Computed values

ordered Ga0.75Al0.25Sb (space group Cm) was studied in SevenNet-0+D3(BJ) (machine-learned potential), where its average volume per atom equals 28.9 Å³ per atom.

Within r²SCAN, CdInGaGeN4 (space group I-4) is found to have an average volume per atom of 13.3 Å³ per atom.

Mo2IrAg2Pt3 (space group Pmm2) was studied in r²SCAN, where its average volume per atom equals 15.5 Å³ per atom.

Within MACE-MPA-0 (machine-learned potential), Hf2MoWO10 (space group Pm) is found to have an average volume per atom of 13.5 Å³ per atom.

Within SCAN+rVV10, Co2WGe3 (space group P-4m2) is found to have an average volume per atom of 14.3 Å³ per atom.

Measurements on AuCu3 (Pm-3m) find a volume of 13.08 Å³/atom (diffraction). Within r²SCAN, AuCu3 (space group I4/mmm) is found to have an average volume per atom of 13.1 Å³ per atom.

Within rev-vdW-DF2, La2S2Se (space group R-3m) is found to have an average volume per atom of 30.4 Å³ per atom.

Within MACE-MPA-0 (machine-learned potential), AgRbSn2O3 (space group R-3m) is found to have an average volume per atom of 21.6 Å³ per atom.

Within r²SCAN, Ti4NbGa3 (space group I4/mmm) is found to have an average volume per atom of 16.0 Å³ per atom.

As measured, C9H6CrO3 (P21/m) at ambient pressure has a volume of 11.10 Å³/atom (100 K, diffraction). (benzene)tricarbonylchromium (space group P21/m) (under 3 GPa pressure) was studied in r2SCAN+D3(BJ), where its average volume per atom equals 9.3 Å³ per atom.

strontium hexaboride (space group Pm-3m) was studied in revPBE0, where its average volume per atom equals 10.6 Å³ per atom.

Within GGA-PBEsol, ordered In2Se0.5S0.5 (space group Amm2) is found to have an average volume per atom of 25.0 Å³ per atom.

Within PBEsol+D3(BJ), CsHg2TlTe4 (space group I222) (remark: doubtful: it relaxed to a cell whose proportions differ from the given one's by over 8%) is found to have an average volume per atom of 34.9 Å³ per atom.

Hg2Zn5S7 (space group I-4m2) was studied in MACE-MPA-0+D3(BJ) (machine-learned potential), where its average volume per atom equals 21.2 Å³ per atom.

La5V2O12 (space group C2/m) (spin polarization neglected) was studied in r²SCAN, where its average volume per atom equals 14.8 Å³ per atom.

Within r²SCAN, Pt5SnSb (space group P4/mmm) (at 12 GPa) is found to have an average volume per atom of 16.7 Å³ per atom.

AgCuInGaSe4 (space group I-4) was studied in PET-OMat-S (machine-learned potential), where its average volume per atom equals 25.6 Å³ per atom.

Ta3TiC2Ge2 (space group P3m1) was studied in r2SCAN+SOC, where its average volume per atom equals 13.9 Å³ per atom.

KGaPbS4 (space group I-4) was studied in BEEF-vdW, where its average volume per atom equals 31.4 Å³ per atom.

Measurements on TaAl3 (I4/mmm) find a volume of 15.75 Å³/atom (293 K, diffraction). tantalum trialuminide (space group Fm-3m) was studied in r²SCAN, where its average volume per atom equals 16.1 Å³ per atom.

Within MS-B86bl, In3Al2B3P8 (space group P222) (+2% biaxial strain parallel to (010)) is found to have an average volume per atom of 19.1 Å³ per atom.

Experiment gives unstrained CdS (F-43m) a volume of 24.81 Å³/atom (diffraction). zinc-blende cadmium(II) sulfide (ε_[110] = +3%, uniaxial) was studied in optB88-vdW, where its average volume per atom equals 26.6 Å³ per atom.

Ba3Ta2CrO9 (space group P-3m1) was studied in GGA-PBEsol, where its average volume per atom equals 13.0 Å³ per atom.

In5Ga3Te4Se4 (space group P3m1) (-1.5% biaxial strain parallel to (0001)) was studied in HSE06+D3, where its average volume per atom equals 30.4 Å³ per atom.